formula  space group  system  functional  theoretical band gap [eV]  expt.
CaZn2N2  P-3m1  -  DFT-HSE06  1.86  band gap = 1.98 eV (trigonal, isostructural to CaMg2N2, ceramic, 10 K, photoluminescence)
SrGeAs2  I-42d, #122  spin polarization neglected  DFT-HSE06  0.81  -
C4H4I2  P-1  -  DFT-HSE06  3.47  -
LiRhZnSn  F-43m  -  DFT-HSE06  0.00  -
BiMg3Al5Te9  P1, #1  -  DFT-HSE06  2.53  -
Al2(B3O7)(OH)  Pnma, #62  -  DFT-HSE06  7.26  -
Co8AlTi3TcSi16O51  P1  -  r2SCAN+U+rVV10  0.97  -
CdCl2  P4_2/mnm, #136  -  an optimally tuned hybrid with spin-orbit coupling  5.57  CdCl2 (R-3m): band gap = 6.4 eV (single crystal, near-normal-incidence reflectance)
La2WN4  Aea2, #41  -  DFT-HSE06  1.69  -
Ca3InO  Pm-3m  -  DFT-r2SCAN  0.00  -
Sr2BiAlO6  R-3, #148  -  DFT-HSE06  2.51  -
LiNi5Zn2GeAs  R3m, #160  -  DFT-HSE06  0.00  -